Calculated properties

* langasite-type Sr3Ga3TaSi2O14: HSE06 calculated direct gap E_g^dir 5.90 eV, calculated SOC-corrected band gap 5.81 eV
* Cu3AsSe2S2 [C2]: HSE06 calculated direct gap E_g^dir 0.37 eV, calculated SOC-corrected band gap 0.23 eV
* SiTeS [P2_1/c]: HSE06 calculated direct gap E_g^dir 2.34 eV
* orthorhombic SrZrO3 [Pnma]: HSE06 calculated direct gap E_g^dir 5.34 eV
* Mg5Te3Se2 [I-4m2]: HSE06 calculated direct gap E_g^dir 3.04 eV, calculated SOC-corrected band gap 2.77 eV
* Bi10Mo3O24 [C2]: HSE06 calculated direct gap E_g^dir 3.82 eV, calculated SOC-corrected band gap 3.66 eV
* Hg2NpO4 [P2_1/c]: HSE06 calculated direct gap E_g^dir 2.97 eV
* ZnC2O4·2H2O [C2/c]: HSE06 calculated direct gap E_g^dir 5.09 eV
* CdZn4Te4Se [Imm2]: HSE06 calculated direct gap E_g^dir 2.03 eV
* CrSi23O48 [P1]: HSE06 calculated direct gap E_g^dir 4.19 eV
* Na3Sr3GaSb4 [P6_3mc]: HSE06 calculated direct gap E_g^dir 0.83 eV, calculated SOC-corrected band gap 0.69 eV, theoretical density 4.10 g/cm³, ΔE vs. competing phases -18 meV/atom
* double perovskite La2ZnTiO6: HSE06 calculated direct gap E_g^dir 4.69 eV; vs measured: band gap 3.9 eV (powder, diffuse reflectance)
* zircon-type HfSiO4: HSE06 calculated direct gap E_g^dir 7.61 eV, calculated SOC-corrected band gap 7.24 eV, theoretical density 6.94 g/cm³, ΔE vs. competing phases -22 meV/atom; vs measured: density 6.95 g/cm³ (zircon type (hafnon), synthetic); HfSiO4 (amorphous): band gap 6.0 eV
* HgMo6Se8 [R-3]: HSE06 calculated direct gap E_g^dir 0.23 eV
* InGa3N4 [Cm]: HSE06 calculated direct gap E_g^dir 2.18 eV; vs measured: InGa3N4 (alloy, P63mc): band gap 2.55 eV (film, 105 nm, 295 K, optical transmission)
* BiGaO3 [Pcca]: HSE06 calculated direct gap E_g^dir 3.15 eV, calculated SOC-corrected band gap 2.88 eV
* Al2Se3 [Cc]: HSE06 calculated direct gap E_g^dir 2.93 eV, calculated SOC-corrected band gap 2.89 eV, theoretical density 3.80 g/cm³, ΔE vs. competing phases 16 meV/atom; vs measured: band gap 3.1 eV (α, monoclinic), band gap 3.1 eV, density 3.91 g/cm³ (monoclinic)
* CdZnSi2As4 [I-4]: HSE06 calculated direct gap E_g^dir 1.70 eV
* Zn2Ga2O5 [P63/mmc]: HSE06 calculated direct gap E_g^dir 3.04 eV
* MnGe2Se4 [Pnma]: HSE06 calculated direct gap E_g^dir 1.62 eV, calculated SOC-corrected band gap 1.46 eV
* LaSe2 [P21/c]: HSE06 calculated direct gap E_g^dir 1.25 eV, calculated SOC-corrected band gap 0.66 eV; vs measured: LaSe2 (P21/c): band gap 1.06 eV (film, optical transmission)
* HfSe2S [P21/m]: HSE06+D3 calculated direct gap E_g^dir 1.08 eV, calculated SOC-corrected band gap 0.86 eV, theoretical density 7.25 g/cm³, ΔE vs. competing phases -24 meV/atom
* monoclinic FeAsO4: HSE06 calculated direct gap E_g^dir 4.14 eV, calculated SOC-corrected band gap 4.13 eV
* Ag2Zn2TeO6 [C2/m]: HSE06 calculated direct gap E_g^dir 2.27 eV
* Cu2CdGeTe2S2 [C2]: HSE06 calculated direct gap E_g^dir 1.10 eV
* RbBaPS4 [Pnma]: HSE06 calculated direct gap E_g^dir 3.29 eV
* NH4PbCl3 [Pnma]: HSE06 calculated direct gap E_g^dir 4.38 eV
* AgMgGaTe3 [C2221]: HSE06 calculated direct gap E_g^dir 1.77 eV, calculated SOC-corrected band gap 1.54 eV
* MgZrN2 [I41/amd]: r2SCANh calculated direct gap E_g^dir 1.62 eV, calculated SOC-corrected band gap 1.60 eV, theoretical density 5.24 g/cm³
* TiGeO4 [Cmcm]: HSE06 calculated direct gap E_g^dir 3.36 eV
* AsSe2 [C2]: HSE06 calculated direct gap E_g^dir 1.87 eV
* Cs2CdS2 [Ibam]: HSE06 calculated direct gap E_g^dir 3.44 eV